DFT results

With PET-OMat-S (machine-learned potential), we obtain for ordered In0.25Al0.25Ga0.5As0.5Sb0.5 (Cm) a shear modulus (Hill average) of 27.97 GPa, a Young's modulus (Hill average) of 70.38 GPa, a highest zone-centre vibration of the computed cell of 308.4 cm⁻¹, an energy of mixing from InAl3As2Sb2 and InGa3As2Sb2 in the Cm structure of -7.072 meV/atom, a Poisson's ratio (Hill average) of 0.258 and a Vickers hardness (empirical estimate) of 4.223 GPa. With SevenNet-0 (machine-learned potential), we obtain for ordered Ba2.5Sr0.5LaIn4 (I4/mmm) a shear modulus (Hill average) of 9.42 GPa, a Young's modulus (Hill average) of 25.42 GPa, a highest zone-centre vibration of the computed cell of 87.54 cm⁻¹, a Poisson's ratio (Hill average) of 0.350, a longitudinal speed of sound in a polycrystal of 2.677 km/s and a transverse speed of sound in a polycrystal of 1.287 km/s. Calculations on Ni4CuRhAl8 (Cmmm) with PET-OMat-S (machine-learned potential) yield a shear modulus (Hill average) of 28.86 GPa, a Young's modulus (Hill average) of 79.46 GPa, a highest zone-centre vibration of the computed cell of 351.3 cm⁻¹, an energy of mixing from Ni2CuAl4 and Ni2RhAl4 in the I4/mmm structure of 9.762 meV/atom, a Poisson's ratio (Hill average) of 0.377 and a longitudinal speed of sound in a polycrystal of 5.259 km/s. Measurements on YTaO4 (P2/c) find a Young's modulus of 182 GPa (film, nanoindentation). Calculations on YTaO4 (yttrium tantalum oxide) (Pmn21) with MACE-MPA-0 (machine-learned potential) yield a shear modulus (Hill average) of 47.33 GPa, a Young's modulus (Hill average) of 124.9 GPa, a Poisson's ratio (Hill average) of 0.319, a longitudinal speed of sound in a polycrystal of 5.000 km/s, a transverse speed of sound in a polycrystal of 2.576 km/s and an elastic Debye temperature of 365.6 K. With PET-OMat-S (machine-learned potential), we obtain for Al4In2As3Sb3 (Cm) a shear modulus (Hill average) of 27.35 GPa, a Young's modulus (Hill average) of 69.59 GPa, a Poisson's ratio (Hill average) of 0.272 and a Vickers hardness (empirical estimate) of 4.130 GPa. Calculations on Ba2Hf2ZrO8 (barium hafnium zirconium oxide) (C2/m) with DFT-r2SCAN yield a shear modulus (Hill average) of 42.26 GPa, a Young's modulus (Hill average) of 112.7 GPa, an energy of mixing from Ba2Hf3O8 and Ba2Zr3O8 in the C2/m structure of 4.560 meV/atom, a Poisson's ratio (Hill average) of 0.333, a longitudinal speed of sound in a polycrystal of 5.054 km/s and a transverse speed of sound in a polycrystal of 2.527 km/s. With SevenNet-l3i5 (machine-learned potential), we obtain for Sc2Ni6Si (scandium nickel silicide) (C2/m) a shear modulus (Hill average) of 46.76 GPa, a Young's modulus (Hill average) of 127.4 GPa, a Poisson's ratio (Hill average) of 0.362, a longitudinal speed of sound in a polycrystal of 5.720 km/s, a transverse speed of sound in a polycrystal of 2.661 km/s and an elastic Debye temperature of 378.1 K. With DFT-r2SCAN, we obtain for Al5InSb6 (aluminum indium antimonide) (P31m) a shear modulus (Hill average) of 30.12 GPa, a Young's modulus (Hill average) of 76.13 GPa, an energy of mixing from InSb and AlSb in the P63mc structure of 1.369 meV/atom, a Poisson's ratio (Hill average) of 0.264, a Vickers hardness (empirical estimate) of 4.548 GPa and a longitudinal speed of sound in a polycrystal of 4.586 km/s. With DFT-PBEsol, we obtain for LiBa2RuO6 (lithium barium ruthenium oxide) (Fm-3m) (remark: doubtful) a shear modulus (Hill average) of 49.74 GPa, a Young's modulus (Hill average) of 127.4 GPa, an elastic constant C11 of 143.9 GPa, an elastic constant C12 of 73.37 GPa, an elastic constant C44 of 62.64 GPa and a Poisson's ratio (Hill average) of 0.281. With DFT-PBEsol, we obtain for MgBePb2P4 (magnesium beryllium lead phosphide) (I-4) a shear modulus (Hill average) of 29.98 GPa, a Young's modulus (Hill average) of 77.30 GPa, an elastic constant C11 of 82.96 GPa, an elastic constant C12 of 49.24 GPa, an elastic constant C13 of 47.48 GPa and an elastic constant C33 of 96.41 GPa. With DFT-PBEsol, we obtain for Sc4AlInN6 (Cmmm) a shear modulus (Hill average) of 147.6 GPa, a Young's modulus (Hill average) of 358.4 GPa, a highest zone-centre vibration of the computed cell of 616.5 cm⁻¹, a Poisson's ratio (Hill average) of 0.214, a longitudinal speed of sound in a polycrystal of 8.919 km/s and a transverse speed of sound in a polycrystal of 5.378 km/s. Calculations on Ba2UNiO6 (barium uranium nickel oxide) (Fm-3m) with PET-OMat-S (machine-learned potential) yield a shear modulus (Hill average) of 52.63 GPa, a Young's modulus (Hill average) of 136.4 GPa, an elastic constant C11 of 170.5 GPa, an elastic constant C12 of 81.51 GPa, an elastic constant C44 of 58.88 GPa and a Poisson's ratio (Hill average) of 0.295. Calculations on intermetallic ScNi2Pt2Au (Imm2) with MACE-MPA-0 (machine-learned potential) yield a shear modulus (Hill average) of 66.47 GPa, a Young's modulus (Hill average) of 175.5 GPa, a highest zone-centre vibration of the computed cell of 270.6 cm⁻¹, a Poisson's ratio (Hill average) of 0.320, a longitudinal speed of sound in a polycrystal of 4.312 km/s and a transverse speed of sound in a polycrystal of 2.218 km/s. With PET-MAD-S 1.6 (machine-learned potential), we obtain for ordered Ta0.5Nb2.5W2Mo2 (Amm2) a shear modulus (Hill average) of 73.93 GPa, a Young's modulus (Hill average) of 192.9 GPa, a highest zone-centre vibration of the computed cell of 229.8 cm⁻¹, an energy of mixing from Ta3W2Mo2 and Nb3W2Mo2 in the Fmmm structure of 0.037 meV/atom, a Poisson's ratio (Hill average) of 0.304 and a longitudinal speed of sound in a polycrystal of 4.588 km/s. With MACE-MPA-0 (machine-learned potential), we obtain for GaAgNaBO4 (I-4) a shear modulus (Hill average) of 44.88 GPa, a Young's modulus (Hill average) of 118.3 GPa, an elastic constant C11 of 187.2 GPa, an elastic constant C12 of 76.57 GPa, an elastic constant C13 of 88.34 GPa and an elastic constant C33 of 118.3 GPa. With SevenNet-0 (machine-learned potential), we obtain for LaIrGe2Si (I4mm) a shear modulus (Hill average) of 22.11 GPa, a Young's modulus (Hill average) of 62.62 GPa, an elastic constant C11 of 141.7 GPa, an elastic constant C12 of 106.9 GPa, an elastic constant C13 of 116.2 GPa and an elastic constant C33 of 159.8 GPa. With MACE-MPA-0 (machine-learned potential), we obtain for CsScMnBr6 (cesium scandium manganese bromide) (P312) a shear modulus (Hill average) of 5.81 GPa, a Young's modulus (Hill average) of 15.44 GPa, an elastic constant C11 of 34.36 GPa, an elastic constant C12 of 19.31 GPa, an elastic constant C13 of 9.54 GPa and an elastic constant C33 of 13.04 GPa. Calculations on ordered MgSe0.5S0.5 (P-4m2) with DFT-r2SCAN yield a shear modulus (Hill average) of 19.56 GPa, a Young's modulus (Hill average) of 52.50 GPa, an energy of mixing from MgSe and MgS in the F-43m structure of 7.646 meV/atom, a Poisson's ratio (Hill average) of 0.342, a longitudinal speed of sound in a polycrystal of 5.469 km/s and a transverse speed of sound in a polycrystal of 2.679 km/s. With PET-OMAD-S (machine-learned potential), we obtain for intermetallic BaMgAg (I4/mmm) a shear modulus (Hill average) of 12.79 GPa, a Young's modulus (Hill average) of 32.40 GPa, an elastic constant C11 of 47.24 GPa, an elastic constant C12 of 10.00 GPa, an elastic constant C13 of 16.06 GPa and an elastic constant C33 of 31.51 GPa. Calculations on BaFe2H6 (P6/mmm) with PET-OMat-S (machine-learned potential) yield a shear modulus (Hill average) of 26.20 GPa, a Young's modulus (Hill average) of 66.55 GPa, an elastic constant C11 of 96.28 GPa, an elastic constant C12 of 32.72 GPa, an elastic constant C13 of 26.21 GPa and an elastic constant C33 of 75.65 GPa. Calculations on CuAgHgSiS4 (I-4) with PET-OMAD-S (machine-learned potential) yield a shear modulus (Hill average) of 22.56 GPa, a Young's modulus (Hill average) of 61.41 GPa, a highest zone-centre vibration of the computed cell of 494.9 cm⁻¹, an energy of mixing from Ag2HgSiS4 and Cu2HgSiS4 in the I-42m structure of 0.986 meV/atom, a Poisson's ratio (Hill average) of 0.361 and a longitudinal speed of sound in a polycrystal of 4.366 km/s. With PET-OMat-S (machine-learned potential), we obtain for intermetallic CoNi2Cu (R-3m) a shear modulus (Hill average) of 81.59 GPa, a Young's modulus (Hill average) of 212.8 GPa, an elastic constant C11 of 322.8 GPa, an elastic constant C12 of 124.9 GPa, an elastic constant C13 of 99.59 GPa and an elastic constant C33 of 337.3 GPa. Calculations on Y3Sc3P2As3Sb (Cm) with PET-OMat-S (machine-learned potential) yield a shear modulus (Hill average) of 46.45 GPa, a Young's modulus (Hill average) of 115.9 GPa, a highest zone-centre vibration of the computed cell of 299.8 cm⁻¹, an energy of mixing from Sc6P2As3Sb and Y6P2As3Sb in the C2/m structure of 23.78 meV/atom, a Poisson's ratio (Hill average) of 0.247 and a longitudinal speed of sound in a polycrystal of 5.319 km/s. Calculations on Sc4SbAs3O12 (R3m) with MACE-MPA-0+D3(BJ) (machine-learned potential) yield a shear modulus (Hill average) of 35.64 GPa, a Young's modulus (Hill average) of 93.79 GPa, an elastic constant C11 of 182.5 GPa, an elastic constant C12 of 94.15 GPa, an elastic constant C13 of 46.56 GPa and an elastic constant C33 of 92.44 GPa. With DFT-PBEsol, we obtain for Ta3VN4 (tantalum vanadium nitride) (P-6m2) a shear modulus (Hill average) of 251.8 GPa, a Young's modulus (Hill average) of 610.8 GPa, an elastic constant C11 of 655.6 GPa, an elastic constant C12 of 205.3 GPa, an elastic constant C13 of 154.4 GPa and an elastic constant C33 of 861.8 GPa. With MACE-MPA-0 (machine-learned potential), we obtain for La4FeOsRh2Si8 (Cm) a shear modulus (Hill average) of 68.82 GPa, a Young's modulus (Hill average) of 170.0 GPa, a highest zone-centre vibration of the computed cell of 353.1 cm⁻¹, an energy of mixing from La2FeRhSi4 and La2OsRhSi4 in the Amm2 structure of 0.631 meV/atom, a Poisson's ratio (Hill average) of 0.235 and a longitudinal speed of sound in a polycrystal of 5.418 km/s. With MACE-MPA-0 (machine-learned potential), we obtain for ZnSiP2 (C2) a shear modulus (Hill average) of 39.70 GPa, a Young's modulus (Hill average) of 103.5 GPa, an elastic constant C11 of 138.6 GPa, an elastic constant C12 of 49.92 GPa, an elastic constant C13 of 71.23 GPa and an elastic constant C33 of 130.0 GPa. With SevenNet-0 (machine-learned potential), we obtain for intermetallic FePt2Ni6 (C2/m) a shear modulus (Hill average) of 47.24 GPa, a Young's modulus (Hill average) of 132.9 GPa, a Poisson's ratio (Hill average) of 0.407, a longitudinal speed of sound in a polycrystal of 4.989 km/s, a transverse speed of sound in a polycrystal of 1.974 km/s and an elastic Debye temperature of 289.7 K. Calculations on ordered Ga0.25Al0.75As0.75Sb0.25 (Amm2) with MACE-MPA-0 (machine-learned potential) yield a shear modulus (Hill average) of 29.47 GPa, a Young's modulus (Hill average) of 76.95 GPa, a Poisson's ratio (Hill average) of 0.305 and a Vickers hardness (empirical estimate) of 4.450 GPa. Calculations on intermetallic TiNb2Ru6Al3 (Immm) with MACE-MPA-0 (machine-learned potential) yield a shear modulus (Hill average) of 130.4 GPa, a Young's modulus (Hill average) of 334.0 GPa, a Poisson's ratio (Hill average) of 0.281, a longitudinal speed of sound in a polycrystal of 7.025 km/s, a transverse speed of sound in a polycrystal of 3.877 km/s and an elastic Debye temperature of 525.1 K. Calculations on Co3Ru5Ge2Si6 (P4mm) with DFT-r2SCAN (remark: doubtful) yield a shear modulus (Hill average) of 88.92 GPa, a Young's modulus (Hill average) of 237.7 GPa, an elastic constant C11 of 436.7 GPa, an elastic constant C12 of 131.2 GPa, an elastic constant C13 of 167.6 GPa and an elastic constant C33 of 373.6 GPa. With SevenNet-l3i5 (machine-learned potential), we obtain for Ga2GeBi (I-42d) a shear modulus (Hill average) of 15.45 GPa, a Young's modulus (Hill average) of 42.23 GPa, an elastic constant C11 of 68.53 GPa, an elastic constant C12 of 45.70 GPa, an elastic constant C13 of 45.25 GPa and an elastic constant C33 of 65.66 GPa.